DFT results

r2SCAN run on monoclinic Al3PSb2 (Pm, #6), Va_Sb[0] center (site 1 of 4), 48-atom host supercell, chemical potentials taken from the elemental phases (remark: doubtful) finished: formation energy = 3.29 eV
HSE06 run on tetragonal V2Pt (I4/mmm, #139), (110) surface, film thickness 9.3 Å finished: workfunction = 4.38 eV
HSE06 run on orthorhombic Cu2SiS2Se (Imm2, #44), (010) surface, film thickness 11.0 Å finished: calculated minimum direct energy gap = 1.480 eV
HSE06 run on tetragonal La3Zn2 (I4/mmm, #139), (101) surface, film thickness 7.3 Å finished: calculated band gap = 0.00 eV
N12-SX run on CdPo (F-43m), (110) surface, 9.5 Å film finished: E_vac − E_VBM = 5.06 eV
SG4 run on Ta5W4Pt (P4/mmm), (110) surface, 4.6 Å film finished: workfunction = 4.57 eV
EAM (force field) run on tetragonal FeCoNi8 (P4/m, #83) finished: GH = 76.95 GPa, Young's modulus (Voigt–Reuss–Hill average) = 200.9 GPa, maximum phonon frequency at Γ (simulation cell) = 316.6 cm^-1, mixing energy relative to CoNi4 and FeNi4 in the I4/m structure = -0.218 meV/atom, VRH Poisson's ratio = 0.305, polycrystalline longitudinal elastic wave velocity vl = 5.576 km/s
PBEsol run on monoclinic ordered CdSe0.5Te0.5 (Cm, #8), Al_Cd center (site 3 of 4), 1-in-16 replacement finished: calculated maximum gap around the Fermi energy = 0.349 eV, calculated energy separation between the highest filled and lowest empty states = 0.000 eV
optB86b-vdW run on β1-trinickel silicide, As_Ni center, 1-in-24 replacement finished: density of states within about 0.4 eV of the Fermi energy = 0.575 states/eV per atom
r²SCAN+rVV10 run on monoclinic NbReSe4 (Pm, #6) finished: calculated band gap = 0.71 eV
r²SCAN+rVV10+SOC run on orthorhombic Nb3SiN (Cmcm, #63) (remark: doubtful: it includes the strain energy of another functional's geometry) finished: E_f = -0.97 eV atom⁻¹
r2SCAN run on Pb4GeSe5 (I4) finished: a-axis lattice constant = 9.614 Å, lattice parameter c = 6.156 Å, D_calc = 7.567 g/cm3, mean nearest-neighbour (NN) spacing = 2.875 Å, minimum atomic pair distance r_min = 2.534 Å
MACE-MPA-0 (machine-learned potential) run on monoclinic yttrium orthoniobate (YNbO4) (P2/c, #13), (010) surface, film thickness 16.2 Å finished: surface energy per unit area = 1.09 J m-2
HSE06 run on VFeGa (I4mm) finished: density of states within about 0.2 eV of the Fermi energy = 0.297 states/eV per atom, mean carrier speed at the Fermi energy = 3.164 10⁵ m/s
HSE06 run on tetragonal Y3CuZnAg (I4/mmm, #139) finished: density of states within about 0.4 eV of the Fermi energy = 0.598 states/eV per atom, maximum phonon frequency at Γ (simulation cell) = 156.5 cm^-1
HSE06 run on NaCl-type strontium monosulfide, (110) surface, film thickness 4.2 Å finished: calculated band gap = 3.56 eV; vs experiment: bulk SrS (Fm-3m): band gap 4.32 eV (an indirect gap, at an unstated temperature)
AM05 run on monoclinic LaAlTa2O8 (Cm, #8), F_O center (site 4 of 8), 12.5% F doping finished: calculated maximum gap around the Fermi energy = 3.365 eV, calculated energy separation between the highest filled and lowest empty states = 0.000 eV
HSEsol run on Mg2ZnO3 (Cmc21), (100) surface, 9.8 Å film finished: calculated minimum direct energy gap = 4.053 eV
MACE-MPA-0 (machine-learned potential) run on trigonal CaScCu2Ge2 (P-3m1, #164) finished: average volume per atom = 18.6 A^3/atom
r²SCAN+rVV10 run on orthorhombic V6MoAl (Amm2, #38), Si_Al center, 1-in-4 replacement finished: density of states within about 0.4 eV of the Fermi energy = 1.035 states/eV per atom
HSE06 run on tetragonal Ti2Ru3Ni2Al3 (P4mm, #99), (110) surface, film thickness 6.4 Å finished: calculated band gap = 0.00 eV
r2SCAN run on Cs4Pb2Cl4I3Br (Amm2) finished: calculated band gap = 2.87 eV
PBEsol run on InAl2As2Sb (I-4m2), (100) surface, 6.3 Å film finished: surface energy per unit area = 0.68 J m-2
HSE06 run on cubic V4AgTe8 (F-43m, #216) finished: calculated band gap = 0.00 eV